Q: What does PET-MAD-S 1.6 (machine-learned potential) give for the (11-20) facet of GaAl4As4Sb in R3m (4.1-Å-thick slab)?
A: The surface energy is 0.60 J/m^2.

Task: estimate the PBE result for an O substitutional on Cl in Sn2SbCl in R-3m (1 of 7 replaced).
Answer: lattice constant a 4.460 angstrom, c 21.49 angstrom, average distance from the dopant site to its 6 nearest neighbors 2.941 angstrom and ΔV_atom/V_atom 0.254 %

Q: What does rev-vdW-DF2 give for a Cl substitutional on S (site 3 of 3) in ordered HfS1.5Se0.5 in P3m1 (1 of 12 replaced)?
A: The calculated max. energy gap near EF is 0.640 eV and the calculated electronic gap between occupied and empty levels is 0.000 eV.

Task: estimate the LDA result for CsRbZrF6 in P-3m1 (remark: doubtful: it includes the strain energy of another functional's geometry).
Answer: ΔEf -3.60 eV per atom

Q: What does LDA give for MoReS4 in Cm (remark: doubtful: it includes the strain energy of another functional's geometry)?
A: The ΔEf is -0.80 eV per atom.

Task: estimate the LDA result for a 2D sheet of ordered AlSe0.5S0.5 in R3m (thickness of 4 layers) (remark: doubtful).
Answer: E_vac − E_CBM 4.38 eV

Q: What does MACE-MPA-0 (machine-learned potential) give for the (10-10) facet of NiAs-type ScTe in P63/mmc (3.5-Å-thick slab)?
A: The surface energy is 0.58 J/m^2.

Task: estimate the r²SCAN result for AlIn2GaTe4 in I222.
Answer: maximum zone-centre phonon frequency ω_max of the modelled cell 206.9 cm⁻¹

Task: estimate the PBEsol result for a Ga substitutional on Cd (site 3 of 6) in ordered CdS0.5Se0.5 in P3m1 (1 of 18 replaced) (remark: doubtful: the moment doesn't fit the electron count, so bands are partly filled on this k-mesh).
Answer: total spin moment per cell 0.553 Bohr magnetons and maximum site-projected spin moment 0.067 Bohr magnetons

Task: estimate the rev-vdW-DF2 result for a Sb substitutional on S (site 1 of 4) in Nb2WMoS8 in P-6m2 (1 of 24 replaced).
Answer: substitution energy 2.26 eV

Q: What does PBE give for a S substitutional on N (site 1 of 6) in Hf2TiNb3N6 in P3m1 (1 of 24 replaced)?
A: The density of states within about 0.4 eV of the Fermi energy is 0.335 states/eV per atom.

Task: estimate the PBE result for In3AlSb2As2 in Pmm2.
Answer: As–neighbour distance averaged over the 4 closest atoms 2.671 angstrom

Task: estimate the PBEsol result for the (110) facet of CuAu-type NiPt (9.5-Å-thick slab).
Answer: electron work function 5.42 eV

Task: estimate the RPBE result for K2AgBi in Cmcm (remark: doubtful: it includes the strain energy of another functional's geometry).
Answer: ΔEf -0.35 eV per atom

Q: What does LDA give for the (001) facet of Hf3CN2 in Immm (4.8-Å-thick slab) (remark: doubtful: it includes the strain energy of another functional's geometry)?
A: The surface energy is 3.36 J/m^2.

Experiment gives CuCl (P63mc) a volume of 21.25 Å³/atom (diffraction).
Q: What does PBEsol give for wurtzite CuCl in P63mc?
A: The volume is 18.7 Å³ per atom.